First-principles data

At the DFT (LDA) level, FeNiB (Fmmm) shows a magnetization M of 0.37 Bohr magnetons per atom.
According to DFT (LDA), a 2D form of rhombohedral NiClBr (R3m) (1 layer thick) has a magnetization M of 0.67 Bohr magnetons per atom.
According to DFT-PBE, monoclinic PdNi (C2/m) has a magnetization M of 0.54 Bohr magnetons per atom.
According to DFT (LDA), the (11-20) surface of MnMoN2 (P63/mmc) (4.2 Å film) has a magnetization M of 0.02 Bohr magnetons per atom.
According to DFT-PBEsol, a (11-20)-oriented hexagonal MnCo surface (P-6m2) (film thickness 7.3 Å) (remark: doubtful) has a magnetization M of 0.95 Bohr magnetons per atom.
According to r2SCAN+rVV10, a 2D form of monoclinic CuNi2I6 (C2/m) (1 layer thick) (remark: not the ground state) has a magnetization M of 0.45 Bohr magnetons per atom.
At the DFT (r2SCAN) level, a (1 1 0)-oriented tetragonal Fe2CoNi surface (P4/mmm) (film thickness 8.1 Å) (remark: doubtful: the cells may differ in a second way, such as a distortion that only some of them made, so their differences needn't come from the stated change) shows a magnetization M of 2.06 Bohr magnetons per atom.
At the PW91 level, a (0 0 1)-oriented rutile-type vanadium(II) fluoride surface (film thickness 8.1 Å) shows a magnetization M of 1.00 Bohr magnetons per atom.
At the vdW-DF2 level, rutile vanadium dioxide shows a magnetization M of 0.33 Bohr magnetons per atom.
According to DFT-PBE, the (11-20) surface of NiFe (R-3m) (5.0 Å film) has a magnetization M of 1.77 Bohr magnetons per atom.
According to DFT (r2SCAN), a sheet of TiGaCl6 (R3) (1 layer) has a magnetization M of 0.12 Bohr magnetons per atom.
At the DFT-PBEsol level, inverse Heusler Mn2CoAl (F-43m) (remark: doubtful) shows a magnetization M of 0.50 Bohr magnetons per atom. Experimentally, it has a saturation moment per atom of 0.5 μB (polycrystal, 5 K, SQUID magnetometry).
According to revPBE, a (111) slab of cobalt (ca. 10 Å thick, outermost cobalt exchanged for platinum) has a magnetization M of 1.11 Bohr magnetons per atom.
At the DFT-PBE level, a (10-10)-oriented hcp nickel surface (P63/mmc) (film thickness 8.6 Å) shows a magnetization M of 0.67 Bohr magnetons per atom.
At the vdW-DF2 level, a (0001)-oriented trigonal Co2Ni surface (P-3m1) (film thickness 12.0 Å) shows a magnetization M of 1.32 Bohr magnetons per atom.
According to DFT-PBEsol, rhombohedral LiAgFeNi3O8 (R3m) has a magnetization M of 0.01 Bohr magnetons per atom.
According to optB88-vdW, a sheet of CoSb2Te4 (R-3m) (2 layers) has a magnetization M of 0.15 Bohr magnetons per atom.
At the DFT-PBE level, a (10-10)-oriented rhombohedral CoPd surface (R-3m) (film thickness 3.8 Å) shows a magnetization M of 1.19 Bohr magnetons per atom.
According to DFT-PBEsol, RhCo3 (P-6m2) has a magnetization M of 1.38 Bohr magnetons per atom.
At the DFT (r2SCAN) level, a (1 1 1)-oriented L12 CuNi3 surface (film thickness 10.1 Å) shows a magnetization M of 0.51 Bohr magnetons per atom.
According to DFT-PBEsol, a (0 1 0)-oriented orthorhombic Fe5Ni surface (Cmmm) (film thickness 3.9 Å) has a magnetization M of 2.34 Bohr magnetons per atom.
According to DFT (r2SCAN), hexagonal TiClF (P63/mmc) has a magnetization M of 0.41 Bohr magnetons per atom.
According to DFT-PBE, monoclinic Cr2TaNbSe8 (Pm) has a magnetization M of 0.45 Bohr magnetons per atom.
According to optB88-vdW, a (110) slab of cobalt disilicide (ca. 9 Å thick, outermost silicon exchanged for molybdenum) has a magnetization M of 0.03 Bohr magnetons per atom.
According to r2SCAN+rVV10, the (10-10) surface of C14 TaCo2 (P63/mmc) (12.4 Å film) has a magnetization M of 1.01 Bohr magnetons per atom.
At the BLYP level, a (11-20)-oriented L11 NiCu surface (film thickness 3.7 Å) shows a magnetization M of 0.22 Bohr magnetons per atom.
At the DFT-PBEsol level, a (11-20) slab of PdAu (≈8-Å-thick layer, film plane {110} in the underlying cubic frame, outermost Pd exchanged for Ni) shows a magnetization M of 0.20 Bohr magnetons per atom.
At the DFT (LDA) level, a (1 1 0)-oriented orthorhombic Fe2PtPd surface (Pmmm) (film thickness 6.5 Å) shows a magnetization M of 1.66 Bohr magnetons per atom.
At the DFT-PBEsol level, trigonal MnNiSeTe (P3m1) shows a magnetization M of 0.80 Bohr magnetons per atom.
According to DFT (r2SCAN), the (110) surface of Heusler MnRh2Ge (Fm-3m) (6.4 Å film) has a magnetization M of 1.19 Bohr magnetons per atom.
According to DFT (LDA), a (1 1 0)-oriented B2 MnRh surface (film thickness 16.7 Å) has a magnetization M of 1.93 Bohr magnetons per atom.
At the DFT-PBE level, a (11-20)-oriented WC-type vanadium carbide surface (film thickness 9.8 Å) shows a magnetization M of 0.05 Bohr magnetons per atom.